Task: estimate the PET-OMAD-S (machine-learned potential) result for GaAlSb2 (P-4m2, no. 115) (-3% (001) biaxial strain, out-of-plane dimension fixed) (remark: without LO-TO splitting).
Answer: highest-frequency Γ mode without LO–TO splitting 347 1/cm

Task: estimate the LDA result for Ni2PAs (P-6m2, no. 187) (under biaxial strain of +2% in the (0001) plane) (remark: without LO-TO splitting).
Answer: highest-frequency Γ mode without LO–TO splitting 345 1/cm

Task: estimate the MACE-MPA-0 (machine-learned potential) result for La3ScO6 (P3m1, no. 156) (remark: without LO-TO splitting).
Answer: highest-frequency Γ mode without LO–TO splitting 606 1/cm

Task: estimate the PBE+D3(BJ) result for 1T-hafnium diselenide (P-3m1, no. 164) (ε = +1.6% along [11-20], all other strain components zero) (remark: without LO-TO splitting).
Answer: highest-frequency Γ mode without LO–TO splitting 215 1/cm

Task: estimate the LDA result for In2GaAlSb4 (Pmm2, no. 25) (remark: without LO-TO splitting).
Answer: highest-frequency Γ mode without LO–TO splitting 305 1/cm

Task: estimate the r2SCAN result for SnSiO4 (F-43m) (at 5 GPa) (remark: without LO-TO splitting).
Answer: highest-frequency Γ mode without LO–TO splitting 1174 1/cm

Q: What does MACE-MPA-0 (machine-learned potential) give for L12 MgAg3 (remark: without LO-TO splitting)?
A: The highest-frequency Γ mode without LO–TO splitting is 195 1/cm.

Q: What does PBEsol give for zinc-blende AlP (F-43m) (remark: without LO-TO splitting)?
A: The highest-frequency Γ mode without LO–TO splitting is 435 1/cm.
Experiment gives it a zone-centre TO phonon of 54.6 meV (300 K).

Q: What does PBEsol give for MgZnPI (P3m1, no. 156) (at a pressure of 8 GPa) (remark: without LO-TO splitting)?
A: The highest-frequency Γ mode without LO–TO splitting is 460 1/cm.

Task: estimate the MACE-MPA-0 (machine-learned potential) result for Sr2ZrTiO6 (Amm2, no. 38) (remark: without LO-TO splitting).
Answer: highest-frequency Γ mode without LO–TO splitting 770 1/cm

Task: estimate the AM05 result for Rh (P63/mmc) (remark: without LO-TO splitting).
Answer: highest-frequency Γ mode without LO–TO splitting 255 1/cm

Task: estimate the MACE-MPA-0 (machine-learned potential) result for Na3As-type rubidium antimonide (uniaxial strain ∥ [1-100]: -1.5%) (remark: without LO-TO splitting).
Answer: highest-frequency Γ mode without LO–TO splitting 87 1/cm

Q: What does LDA give for H2CdO2 (P-3m1) (-2.4% biaxial strain in the (0001) plane, other dimensions held) (remark: without LO-TO splitting)?
A: The highest-frequency Γ mode without LO–TO splitting is 3505 1/cm.
In the lab, unstrained H2CdO2 (P-3m1) shows a highest zone-centre phonon of 3607 cm⁻¹ (powder, infrared absorption).

Task: estimate the MACE-MPA-0 (machine-learned potential) result for InGa3Al2N6 (P3m1) (remark: without LO-TO splitting).
Answer: highest-frequency Γ mode without LO–TO splitting 766 1/cm

Task: estimate the GFN1-xTB (tight binding) result for β-silicon nitride (ε = -3% along [1-100], all other strain components zero) (remark: without LO-TO splitting).
Answer: highest-frequency Γ mode without LO–TO splitting 891 1/cm
As measured, unstrained Si3N4 (beta, P63/m) has a highest zone-centre phonon of 1045 cm⁻¹ (ceramic, 300 K, micro-Raman).

Q: What does PBE give for GeSi2O6 (C2, no. 5) (remark: without LO-TO splitting)?
A: The highest-frequency Γ mode without LO–TO splitting is 1092 1/cm.